Simulation summary

Measurements on unstrained O3SiZn (C2/c) find a volume of 11.05 Å³/atom (diffraction). O3SiZn (C2/m, No. 12) (biaxially strained by -1.6% in the (010) plane) was studied in vdW-DF2, where its V/N equals 10.1 Å3/atom.

CGe5Si6 (P3m1, No. 156) was studied in PBEsol, where its V/N equals 19.6 Å3/atom.

Ga4N3Sb (P3m1) was studied in LDA, where its V/N equals 14.8 Å3/atom.

Within PW91, SiTi (Cmmm, No. 65) is found to have a V/N of 14.7 Å3/atom.

La2MnO6V (Fm-3m, No. 225) was studied in PET-OMat-S (machine-learned potential) (remark: not the ground state), where its V/N equals 12.5 Å3/atom.

GeO4Sn3 (Cm, No. 8) (pressurized to 8 GPa) was studied in rev-vdW-DF2, where its V/N equals 14.6 Å3/atom.

N5Ti4W (Immm, No. 71) was studied in vdW-DF2, where its V/N equals 10.4 Å3/atom.

Within MACE-MPA-0 (machine-learned potential), Ge3Si3Sn2 (Cm, No. 8) (ε_[001] = +0.8%, uniaxial) is found to have a V/N of 24.9 Å3/atom.